fcc elemental iron | PBE (remark: not the ground state) | elastic stiffness constant C$_{12}$: 148.7 GPa | elastic stiffness constant C$_{44}$: 184.3 GPa | max. atomic spin moment m$_{s}$: 1.003 Bohr magnetons [experimental value: C12 = 122 GPa (fcc, 1428 K), C44 = 77 GPa (fcc, 1428 K), ordered moment = 0.7 μB (γ (fcc), for Fe, approximate, metastable γ-Fe at low temperature)]
Ti$_{3}$Al (trititanium aluminide) (Fm$\bar{3}$m, cubic) | LDA | elastic stiffness constant C$_{12}$: 122.0 GPa | elastic stiffness constant C$_{44}$: 52.23 GPa | max. atomic spin moment m$_{s}$: 0.438 Bohr magnetons | Poisson's ratio from the Hill-averaged bulk and shear moduli: 0.424 [experimental value: Ti3Al (P63/mmc): Poisson's ratio = 0.31 (polycrystal, 298 K)]
Fe$_{3}$Au (Pm$\bar{3}$m, cubic) | PBEsol | elastic stiffness constant C$_{12}$: 161.3 GPa | elastic stiffness constant C$_{44}$: 113.2 GPa | max. atomic spin moment m$_{s}$: 2.549 Bohr magnetons | Poisson's ratio from the Hill-averaged bulk and shear moduli: 0.327 | aggregate compressional wave velocity V$_{P}$: 4.883 km s⁻¹ | polycrystalline transverse sound velocity: 2.475 km s⁻¹
Ru (Fm-3m) | PBEsol (remark: doubtful) | elastic stiffness constant C$_{12}$: 253.7 GPa
full-Heusler MnNi$_{2}$Sn | PBE | elastic stiffness constant C$_{12}$: 134.5 GPa | elastic stiffness constant C$_{44}$: 80.03 GPa | max. atomic spin moment m$_{s}$: 3.547 Bohr magnetons | Poisson's ratio from the Hill-averaged bulk and shear moduli: 0.382
CuAu-I-type PdMn | PBE (remark: not the ground state) | elastic stiffness constant C$_{12}$: 83.88 GPa | elastic stiffness constant C$_{13}$: 124.5 GPa | elastic stiffness constant C$_{33}$: 163.7 GPa | elastic stiffness constant C$_{44}$: 82.43 GPa | max. atomic spin moment m$_{s}$: 3.945 Bohr magnetons | Poisson's ratio from the Hill-averaged bulk and shear moduli: 0.332 [experimental value: PdMn (CuAuI type, P4/mmm): ordered moment = 4.4 μB (for Mn, 298 K, neutron diffraction)]
Mn$_{2}$PtNi (P4/mmm, tetragonal) | PBEsol (remark: not the ground state) | elastic stiffness constant C$_{12}$: 79.42 GPa | elastic stiffness constant C$_{13}$: 158.3 GPa | elastic stiffness constant C$_{33}$: 254.9 GPa | elastic stiffness constant C$_{44}$: 117.6 GPa | max. atomic spin moment m$_{s}$: 3.453 Bohr magnetons | Poisson's ratio from the Hill-averaged bulk and shear moduli: 0.296
awaruite (Ni$_{3}$Fe) | PW91 | elastic stiffness constant C$_{12}$: 155.8 GPa | elastic stiffness constant C$_{44}$: 128.3 GPa | max. atomic spin moment m$_{s}$: 2.851 Bohr magnetons | Poisson's ratio from the Hill-averaged bulk and shear moduli: 0.292 | aggregate compressional wave velocity V$_{P}$: 6.089 km s⁻¹ | polycrystalline transverse sound velocity: 3.299 km s⁻¹ [experimental value: C12 = 148 GPa (298 K), C44 = 124 GPa (298 K), ordered moment = 2.75 μB (for Fe, neutron diffraction)]
Ni (nickel) | PBE | elastic stiffness constant C$_{12}$: 159.7 GPa | elastic stiffness constant C$_{44}$: 132.9 GPa | max. atomic spin moment m$_{s}$: 0.721 Bohr magnetons | polycrystalline transverse sound velocity: 3.309 km s⁻¹ | elastic Debye temperature θ$_{D}$: 495.8 K [experimental value: C12 = 154.9 GPa (single crystal, 300 K), C44 = 118.5 GPa (single crystal, magnetically saturated), ordered moment = 0.6 μB (for Ni, reduced to saturation at 0 K), transverse speed of sound = 3080 m/s (fcc), Debye temperature = 390 K (fcc)]
VFe$_{2}$Hf (Fm$\bar{3}$m, cubic) | PBEsol | elastic stiffness constant C$_{12}$: 145.5 GPa | elastic stiffness constant C$_{44}$: 46.22 GPa | max. atomic spin moment m$_{s}$: 0.676 Bohr magnetons | direction-averaged Drude plasma frequency: 4.177 eV | ρ × λ (directional average): 8.931 10⁻¹⁶ Ω m² | Poisson's ratio from the Hill-averaged bulk and shear moduli: 0.367
Heusler MnRh$_{2}$Sn | PBE | elastic stiffness constant C$_{12}$: 167.7 GPa | elastic stiffness constant C$_{44}$: 96.37 GPa | max. atomic spin moment m$_{s}$: 3.808 Bohr magnetons | Poisson's ratio from the Hill-averaged bulk and shear moduli: 0.399
VNbS$_{4}$ (P$\bar{6}$m2, hexagonal) | rVV10 | elastic stiffness constant C$_{12}$: 55.16 GPa | elastic stiffness constant C$_{13}$: 13.10 GPa | elastic stiffness constant C$_{33}$: 51.50 GPa | elastic stiffness constant C$_{44}$: 6.39 GPa
Cu3Au-type Ni$_{3}$Pt | LDA | elastic stiffness constant C$_{12}$: 221.1 GPa | elastic stiffness constant C$_{44}$: 150.8 GPa | max. atomic spin moment m$_{s}$: 0.628 Bohr magnetons | Poisson's ratio from the Hill-averaged bulk and shear moduli: 0.322 | aggregate compressional wave velocity V$_{P}$: 5.460 km s⁻¹ | polycrystalline transverse sound velocity: 2.801 km s⁻¹
CoAl (cobalt monoaluminide) (Pm$\bar{3}$m, cubic), in the RuAl lattice | PBE | elastic stiffness constant C$_{12}$: 64.51 GPa | elastic stiffness constant C$_{44}$: 81.91 GPa | max. atomic spin moment m$_{s}$: 0.245 Bohr magnetons | Poisson's ratio from the Hill-averaged bulk and shear moduli: 0.241 | aggregate compressional wave velocity V$_{P}$: 5.326 km s⁻¹ | polycrystalline transverse sound velocity: 3.111 km s⁻¹
fcc cobalt metal | PBE | elastic stiffness constant C$_{12}$: 177.2 GPa | elastic stiffness constant C$_{44}$: 149.5 GPa | max. atomic spin moment m$_{s}$: 1.701 Bohr magnetons | Poisson's ratio from the Hill-averaged bulk and shear moduli: 0.293 | aggregate compressional wave velocity V$_{P}$: 6.330 km s⁻¹ | polycrystalline transverse sound velocity: 3.425 km s⁻¹ [experimental value: C12 = 160 GPa (298 K), C44 = 92 GPa (298 K), Poisson's ratio = 0.337 (β (fcc), 298 K); Co (P63/mmc): longitudinal speed of sound = 5.732 km/s, transverse speed of sound = 3000 m/s; Co (cubic close-packed (fcc), nanocrystalline, Fm-3m): ordered moment = 1.8 μB (film, 21.6 nm, for Co, 300 K, SQUID magnetometry)]
Co$_{2}$FeGa (Fm$\bar{3}$m, cubic) | r2SCAN | elastic stiffness constant C$_{12}$: 159.8 GPa | elastic stiffness constant C$_{44}$: 154.1 GPa | max. atomic spin moment m$_{s}$: 2.949 Bohr magnetons | Poisson's ratio from the Hill-averaged bulk and shear moduli: 0.274 | aggregate compressional wave velocity V$_{P}$: 6.225 km s⁻¹ | polycrystalline transverse sound velocity: 3.472 km s⁻¹